Calculated properties

formula  space group  system  functional  remark  result  expt.
1T-hafnium diselenide  -  under +1.5% shear between [1-100] and [0001]  rVV10  -  strain energy 0.195 meV atom⁻¹; σ_shear 0.158 GPa  -
Cd2KCsAs2  P4mm, tetragonal  -  r2SCAN  -  conduction-band effective mass 0.11 mₑ  -
SrAlInSnO6  R3  +2% biaxial strain in the (11-20) plane  r²SCAN+D3(BJ)  -  calculated min. direct gap 3.428 eV  -
AlZr3  P-6m2  -  r2SCAN  -  ρλ perpendicular to the c-axis 11.54 10⁻¹⁶ Ω m²; out-of-plane (c-axis) ρλ product 15.06 10⁻¹⁶ Ω m²  -
Sn2NbBa3O9  P-3m1, trigonal  -  HISS  -  density of electronic states g(E) within roughly 0.4 eV on either side of the Fermi level 0.176 states/eV per atom  -
orthorhombic CuGeO3  Pmma  -1.5% uniaxial strain along [010]  HSE06+D3(BJ)  not the ground state  atomic volume 11.7 Å³ per atom  unstrained CuGeO3 (Pmma): volume 11.98 Å³/atom (diffraction)
Cd3Te2Cl2  I213, cubic  -  r²SCAN+D3(BJ)  without LO-TO splitting  highest optical phonon frequency at Γ 198 cm^-1  -
TlCs4I4Cl  I4, tetragonal  -  PBEsol  -  elastic stiffness coefficient c44 1.98 GPa; highest Gamma-point phonon wavenumber of the calculated cell 110.1 cm^-1; E_mix (ref. Cs4TlCl5 and Cs4TlI5, both I4) 2.444 meV atom⁻¹; Hill-averaged Poisson ratio 0.313; polycrystalline P-wave velocity 2.014 km/s; polycrystalline transverse sound velocity 1.050 km/s  -
Ag2LaLi  R-3m, rhombohedral  -  HSE06  -  density of electronic states g(E) within roughly 0.2 eV on either side of the Fermi level 0.567 states/eV per atom; avg. Fermi velocity vF 4.880 10⁵ m/s; isotropic shear modulus μ (Hill approximation) 17.12 GPa; isotropic Young's modulus in the Voigt–Reuss–Hill (VRH) scheme 45.74 GPa; elastic stiffness coefficient c11 69.22 GPa; elastic stiffness coefficient c12 33.30 GPa  -
Ga5P2As2Sb  R3m, rhombohedral  -0.5% equibiaxial strain in (10-10)  PBEsol0+SOC  -  atomic volume 22.2 Å³ per atom  -
ordered AlP0.8As0.2  R3m, rhombohedral  -  r2SCAN  -  lowest ω_opt(Γ) (< 0 if imaginary) 66.66 cm^-1; average κL at 300 K 57.24 W/(m·K); lattice contribution to the thermal conductivity normal to the c axis at 300 K 69.68 W/(m·K); isotopically pure lattice thermal conductivity κ_pure at 300 K, averaged over x, y and z 57.24 W/(m·K)  -
AgPtCu  P4/nmm  -  PBEsol  -  density of electronic states g(E) within roughly 0.2 eV on either side of the Fermi level 0.378 states/eV per atom; isotropic shear modulus μ (Hill approximation) 54.92 GPa; isotropic Young's modulus in the Voigt–Reuss–Hill (VRH) scheme 149.5 GPa; elastic stiffness coefficient c11 258.3 GPa; elastic stiffness coefficient c12 117.9 GPa; elastic stiffness coefficient c13 167.0 GPa  -
GdCsO2  P63/mmc, hexagonal  -  PBEsol  -  formation energy per atom -2.68 eV per atom  -
ZnAg3Sc2Mg2  P-4m2, tetragonal  -  HSE12s  -  atomic volume 19.1 Å³ per atom  -
NbW2TiC2  Pm, monoclinic  -  PBEsol  -  polycrystalline P-wave velocity 6.313 km/s; polycrystalline transverse sound velocity 3.571 km/s; Debye temperature (elastic) 507.4 K  -
CuHfSc2  P4/mmm, tetragonal  -  optB88-vdW  -  calculated band-gap energy 0.00 eV  -